Formula & Symmetry & System & Method & Remark & Result & experiment \\
\hline
ZnIn$_2$Te$_2$Se$_2$ & #5 & - & r²SCAN & - & calculated bandgap energy 1.11 eV & - \\
Cd$_3$ZnS$_2$Te$_2$ & #156 & at 3 GPa & PET-MAD-S 1.6 (machine-learned potential) & - & V/N 26.9 Å3/atom & - \\
CsK$_2$BiF$_6$ & #146 & - & r2SCAN+rVV10 & doubtful & directionally averaged hole effective mass (harmonic mean) 8.742 m0 & - \\
MgHfGa$_2$ & #123 & - & GGA-PBEsol & - & resistivity ρ at 300 K 10.4 micro-ohm cm & - \\
Cu$_2$B$_2$S$_3$Se & #5 & (001)-plane biaxial strain: -2% & GGA-PBEsol & - & V/N 14.1 Å3/atom & - \\
Ga$_2$Te$_5$ (digallium pentatelluride) & #87 & +1.2% axial strain in the [001] direction & HSE & - & calculated direct band gap 1.689 eV & Ga2Te5 (I4/m): smallest direct gap = 1.36 eV (film, optical absorption corrected for scattering) \\
Sr3Al2Se6 & I4/mmm & - & TM & - & mean density of states in a window of roughly ±0.4 eV centred on E$_F$ 0.110 states/eV per atom & - \\
CsRbSn2O3 & R-3m & -2.4% biaxial strain in the (10-10) plane, other dimensions held & HISS & - & lowest optical-branch frequency at the BZ center (negative for an imaginary mode) 53.31 cm^-1 & - \\